PBEsol predicts that γ-titanium aluminide (at 3 GPa) has a volume of 15.4 Å³/atom.
Experimentally, unstrained Si3N4 (Fd-3m) has a band gap of 4.85 eV (powder, soft X-ray emission and absorption). PBE+D3 predicts that beta-Si3N4 [P63/m] (+1.5% biaxial strain in the (0001) plane, other dimensions held) has a computed smallest direct gap of 4.435 eV.
PBE gives PbCd2SSe2 [P-3m1] an energy of formation of -0.51 eV/atom.
PBE+U predicts that orthorhombic Li2Gd2Si3 [Cmcm] has a largest spin moment on one atom of 6.940 μB.